Computed values

[PBEsol] Br6CaIn2Pb (R3, no. 146): hole effective mass m_h* harmonically averaged over directions = 2.638 m0, Hill-averaged shear modulus G_H = 4.85 GPa, E_VRH = 13.47 GPa, single-crystal elastic constant C11 = 30.68 GPa, single-crystal elastic constant C12 = 22.64 GPa
[WC] Al2SrZn2 (P4/mmm, no. 123) (remark: without LO-TO splitting): highest optical phonon frequency at Γ = 310 cm-1
[HSE06] GeO3Si (R-3, no. 148): computed lowest direct band-gap energy E_dir = 5.239 eV
[rev-vdW-DF2] hexagonal CW, under uniaxial strain of +1.6% in the [0001] direction: volume = 10.5 Å3/atom [experiment: unstrained CW (P-6m2): volume = 10.32 Å³/atom (diffraction)]
[r²SCAN] CaLaNi2Si4 (Amm2, no. 38): volume = 17.4 Å3/atom
[PBEsol+D3(BJ)] diamond cubic Sn, +1.5% biaxial strain parallel to (001): electronic density of states near the Fermi level (within about 0.2 eV) = 0.062 states/eV per atom, strain energy E_s = 2.835 meV per atom, mean biaxial stress (tension positive) = 0.892 GPa
[LDA] scheelite-type AsO4Y (remark: without LO-TO splitting): highest optical phonon frequency at Γ = 818 cm-1 [experiment: AsO4Y (I41/amd): highest zone-centre phonon = 888 cm⁻¹ (powder, Raman)]
[r²SCAN] AlMgNiRu (F-43m, no. 216): volume = 13.2 Å3/atom
[RPA@r2SCAN] AlNiPt2 (P4/mmm, no. 123): ΔE_f = -0.69 eV per atom
[PET-OMat-S (machine-learned potential)] Hg2Mg3S5 (R3m, no. 160) (remark: without LO-TO splitting): highest optical phonon frequency at Γ = 366 cm-1
[r²SCAN] MoSe6TaV2 (R3, no. 146), at 5 GPa (remark: doubtful): a = 6.271 Å, c lattice constant = 17.40 Å, D_calc = 7.168 g/cm3, average distance from each atom to its closest neighbor = 2.524 Å, average nearest-neighbor distance at the 4-coordinate Se site = 2.550 Å
[r²SCAN] Ag3As2O8Sc (C2/m, no. 12): volume = 13.3 Å3/atom
[r2SCAN-L] ScSbSe (I4/mmm): electronic density of states near the Fermi level (within about 0.2 eV) = 0.063 states/eV per atom
[PET-OMAD-S (machine-learned potential)] InTe (Pnnm, no. 58): volume = 29.0 Å3/atom [experiment: InTe (Fm-3m): volume = 29.22 Å³/atom (diffraction)]
[PBEsol] NiPtAg2O4 (P2/m), -3% uniaxial strain along [010]: strain energy E_s = 7.380 meV per atom, σ_uniaxial (tensile > 0) = -6.315 GPa
[r²SCAN] CuIn2 (P4/nmm, no. 129) (remark: doubtful): electronic density of states near the Fermi level (within about 0.2 eV) = 0.357 states/eV per atom
[r2SCAN+D3(BJ)] Br2NbTe2 (P-1, no. 2), +3% biaxial strain parallel to (001): volume = 30.7 Å3/atom
[r²SCAN] In2Se (R-3m, no. 166): frequency of the lowest Γ-point optical mode (negative values denote imaginary frequencies) = 47.20 cm-1
[r²SCAN] SrRu2Ga3 (P6/mmm), on the lattice of CaRu2Ga3: average distance from each atom to its closest neighbor = 2.650 Å, average nearest-neighbor distance at the 18-coordinate Sr site = 3.324 Å
[rev-vdW-DF2] Zn4BiTeSBr (I-4m2) (remark: doubtful: it relaxed to a cell whose proportions differ from the given one's by over 8%): ΔE_f = -0.27 eV per atom
[r²SCAN] Ba2IrO6Zn (Fm-3m, no. 225), at 3 GPa (remark: not the ground state; doubtful: two programs disagree under PBEsol): magnetic moment = 0.30 Bohr magnetons per atom
[WC] C4HfNbSi2 (P3m1, no. 156): electronic density of states near the Fermi level (within about 0.2 eV) = 0.376 states/eV per atom
[r²SCAN] In2GaAs2Sb (P-3m1), +3.38% shear strain between [0001] and [1-100]: electronic density of states near the Fermi level (within about 0.2 eV) = 0.428 states/eV per atom, strain energy E_s = 3.210 meV per atom, shear stress τ = 1.259 GPa
[PBEsol+D3] ILiMgSe (R3m, no. 160): ΔE_f = -1.30 eV per atom
[PET-OMAD-S (machine-learned potential)] TiIrRhPt (Pmmm): ΔE_f = -0.77 eV per atom
[vdW-DF3-opt2] HfAuMg2 (F-43m): B_0 = 91 GPa
[SCAN+rVV10] MgPRb (P4/nmm, no. 129): electron effective mass m* = 0.28 m0
[HSE06+BSE] NaHTe (P21/m): E_b (lowest direct exciton) = 0.473 eV
[r²SCAN] V2Pt3Zn (P4/mmm): volume = 14.1 Å3/atom
[OFR2] BaLaIn2 (P4/mmm) (remark: doubtful: it includes the strain energy of another functional's geometry): ΔE_f = -0.53 eV per atom
[PBEsol] AlIn3N3P (P3m1, no. 156): ΔE_f = -0.17 eV per atom
[r²SCAN] Hf3TaC2N2 (Cmmm): ΔE_f = -1.39 eV per atom